Calculated properties

Formula & Symmetry & observed & Theory & Result \\
\hline
PbTiSiO$_5$ & C2/c & - & r²SCAN & field gradient Vzz (Pb) 22.1 ×10²¹ V/m²; field gradient's asymmetry (Pb) 0.88; field gradient Vzz (Ti) -9.06 ×10²¹ V/m²; field gradient's asymmetry (Ti) 0.41; quadrupole coupling size (Ti) 54.1 MHz; highest NQR line (Ti) 11.4 MHz \\
Cr3CAs & Cmcm & - & r²SCAN & magnetisation 0.55 T; spin polarisation at Fermi level 79 % \\
Ti$_3$Cu$_2$Zn & P4/mmm & - & r²SCAN & magnetic moment 0.0 μB/atom \\
Ba$_2$FeWO$_6$ & R$\bar{3}$m & Ba2FeWO6 (I4/m): ordered moment = 3.49 μB (for Fe, 10 K, neutron powder diffraction) & r2SCAN+U & largest spin moment within a sphere 3.46 μB \\
HfGa$_2$Al$_3$ & P$\bar{4}$m2 & - & r²SCAN & wavelength (dip in reflectance) 460 nm; reflectance (dip in reflectance) 55 % \\
Rb$_2$LiVCl$_6$ & C2/m & - & r2SCAN+U & bulk modulus 22 GPa \\
Bi$_3$In$_4$S$_{10}$ & P$\bar{1}$ & - & r²SCAN & formation energy -0.6 eV/atom \\
Ba2CePuO6 & P21/c & - & r²SCAN & formation energy -3.4 eV/atom \\
BaNi$_4$Bi$_{12}$ & Im$\bar{3}$ & - & r2SCAN+rVV10 & field gradient Vzz (Ba) 0.00 ×10²¹ V/m²; field gradient Vzz (Ni) -0.86 ×10²¹ V/m²; field gradient's asymmetry (Ni) 0.00; quadrupole coupling size (Ni) 3.37 MHz; highest NQR line (Ni) 1.69 MHz; field gradient Vzz (Bi) -19.9 ×10²¹ V/m² \\
KHg$_2$F$_6$ & C2/m & - & r2SCAN+rVV10 & permittivity at 633 nm (ε1) 1.7; permittivity at 633 nm (ε2) 0.34 \\
CuMnI4 & I-4 & - & HSE06 & sizes of the largest moments within atomic spheres (Mn) 4.47 μB; sizes of the largest moments within atomic spheres (Cu) 0.38 μB \\
C$_2$H$_4$F$_7$OSb & P2$_1$/c & - & r2SCAN+rVV10 & mean Bader basin volume (Sb) 8.2 Å³; mean Bader basin volume (H) 5.0 Å³; mean Bader basin volume (C) 7.3 Å³; mean Bader basin volume (O) 13.2 Å³; mean Bader basin volume (F) 15.5 Å³ \\
Li6ZnBr8 & Fm-3m & - & r²SCAN & calculated band gap 4.0 eV \\
Rb2Ca2BiAs & P4mm & - & r2SCAN+rVV10 shifted to the HSE06 gap & refractive index at 589 nm (across c) 2.98; refractive index at 589 nm (along c) 3.08 \\
NbNiRuPt & Pmmm & - & r²SCAN & bulk modulus 261 GPa \\
Pb$_2$HoAl$_3$O$_8$ & Pn$\bar{3}$m & - & r²SCAN & hydrostatic bulk modulus 110 GPa \\
C19H15N3O2 & P-1 & - & HSE06 & calculated band gap 2.6 eV \\
RbLiSrCl$_4$ & P2$_1$/m & - & r2SCAN+rVV10 & formation energy -2.5 eV/atom \\
NiInZrS$_3$ & P$\bar{1}$ & - & r²SCAN & nearest neighbours (Ni–S) 2.25 Å; nearest neighbours (Zr–S) 2.56 Å; nearest neighbours (In–S) 2.96 Å \\
MgIn$_6$Ga$_8$ & R$\bar{3}$ & - & r²SCAN & resistivity times mean free path along worst axis 13.5 ×10⁻¹⁶ Ω m² \\
Cs2LiLa(BO3)2 & Pbcm & - & r²SCAN & formation energy -2.7 eV/atom \\
thallium aluminum molybdate (TlAlMo$_2$O$_8$) & P$\bar{3}$m1 & - & r²SCAN & electron effective mass 4.60 m_e \\
SrLaMg$_2$ & Fm$\bar{3}$m & - & r²SCAN & interband ε2 (3 eV) 6.6; interband ε2 (5 eV) 2.9 \\
Ti$_2$InS & R3m & - & r²SCAN & mean Bader charge (Ti) 1.24 e; mean Bader charge (In) -0.77 e; mean Bader charge (S) -1.70 e \\
Zr$_3$Cu$_2$Si$_4$ & C2/m & - & r²SCAN & nearest neighbours (Cu–Si) 2.27 Å; nearest neighbours (Zr–Si) 2.70 Å \\
Na2Ti(PO4)2 & P-3 & - & r2SCAN shifted to the HSE06 gap & onset of direct absorption at 1 per μm 4.72 eV; calculated onset above band gap 0.07 eV; onset of direct absorption at 10 per μm 4.75 eV; direct absorption at 589 nm 0.00 per μm; efficiency of an ideal solar cell 0.5 μm thick by direct absorption 0.0 % \\
KAm2NbO6 & C2/m & - & r²SCAN & mean Bader charge (K) 0.83 e; mean Bader charge (Am) 2.10 e; mean Bader charge (Nb) 2.70 e; mean Bader charge (O) -1.29 e \\
Hf$_2$NbMn$_8$Al & P3m1 & - & r²SCAN & states at the Fermi level 0.73 per eV per atom \\
RbCrTe$_2$ & R3m & - & r2SCAN+rVV10 & nearest neighbours (Cr–Te) 2.79 Å; nearest neighbours (Rb–Te) 3.58 Å \\
SrMg$_7$Al$_5$ & Imm2 & - & r²SCAN & width of hyperbolic range 0.00 eV; mean interband ε2 from 800 to 2500 nm 72 \\
Mn$_5$Co$_6$Si & Immm & - & r²SCAN & bulk modulus 215 GPa \\
Ti$_3$MoGa$_2$C$_2$ & P3m1 & - & r²SCAN & elastic constant (C11) 336 GPa; elastic constant (C12) 79.8 GPa; elastic constant (C13) 89.4 GPa; elastic constant (C33) 308 GPa; elastic constant (C44) 126 GPa; elastic constant (C14) -3.9 GPa \\